First-principles data

compound  space group  system  functional  remark  result  lab value
NiPt  Amm2  -  DFT (PBEsol)  -  DOS near EF (about ±0.2 eV) 1.663 states/eV per atom; DOS spin polarization near EF -63.21 %; largest single-site spin moment (m_max) 0.789 Bohr magnetons  Ni0.5Pt0.5 (alloy, Fm-3m): ordered moment = 0.28 μB (for Ni, magnetic diffuse neutron scattering)
CdSnSeTe  Amm2  -  rVV10  without LO-TO splitting  highest Γ-point phonon frequency 157 cm⁻¹  -
Y2Ru3Ag  R-3m  -  DFT (PBEsol)  -  theoretical Eg 0.00 eV  -
Co3Pt2Ni3  R3m  -  EAM (force field)  -  compression modulus 183 GPa  -
CrTi2NbN4  R3m  -  SevenNet-0 (machine-learned potential)  -  cell volume per atom 9.9 Å^3/atom  -
CoO  F-43m  spins up-up-down-down  rVV10  doubtful  ΔE with respect to the parallel-spin start -115.5 meV per Co atom  -
BSb  P42/mnm  -  DFT (PBEsol)  -  hole effective mass mh* harmonically averaged over directions 0.280 m₀  -
Mg5PdIn2  I4/mmm  -  DFT (r2SCAN)  -  lattice parameter a 6.207 Å; c 8.356 Å; volumetric mass density 4.721 g/cm³; nearest-neighbor distance averaged over all atoms 3.030 Å; d_min(Mg–first shell) 3.030 Å; longest center-to-vertex distance in the Mg coordination polyhedron 3.103 Å  -
Li2CdGe  Fm-3m  -  DFT (PBEsol)  -  compression modulus 45 GPa  -
Ba2Al3GaSe8  Pm  -  N12  -  CBM effective mass 0.56 m₀  -
MgMn2O4  R3m  -  SCAN+rVV10  not the ground state  DOS near EF (about ±0.4 eV) 0.238 states/eV per atom; DOS spin polarization near EF 99.64 %; largest single-site spin moment (m_max) 4.370 Bohr magnetons  -
BaSr2Ti3O9  P-3m1  +2.4% uniaxial strain along [11-20], other dimensions held  DFT (PBEsol)  doubtful: the result may have an error that comes from the set-up or the analysis  hole effective mass mh* harmonically averaged over directions 1.189 m₀  -